1. LaThCo4 (#216): GGA-PBEsol cell volume per atom 15.0 Å^3/atom
2. Cd5OS4 (#82): r²SCAN cell volume per atom 23.2 Å^3/atom
3. YZn8Ti7F48 (#148): r2SCAN0 cell volume per atom 13.2 Å^3/atom
4. Tl2Cu2SnS4 (#72): r2SCAN+rVV10 cell volume per atom 22.4 Å^3/atom; vs observed: volume = 22.58 Å³/atom (175 K, diffraction)
5. WMo2O8 (#164): r2SCAN+rVV10 cell volume per atom 15.1 Å^3/atom
6. NaVO2 (#166): r²SCAN cell volume per atom 10.3 Å^3/atom
7. Ti7Si(CO3)16 (#2): r2SCANh cell volume per atom 11.2 Å^3/atom
8. Mg4Mo2O9 (#165): r2SCAN+rVV10 cell volume per atom 10.4 Å^3/atom
9. Tl4GeS4 (#9): r²SCAN cell volume per atom 28.7 Å^3/atom; vs observed: volume = 27.51 Å³/atom (diffraction)
10. Co5Ir3 (#15): r²SCAN cell volume per atom 12.2 Å^3/atom
11. GdPtZn2 (#63): r²SCAN cell volume per atom 18.5 Å^3/atom
12. Y2GaCrO6 (#14): r²SCAN cell volume per atom 11.0 Å^3/atom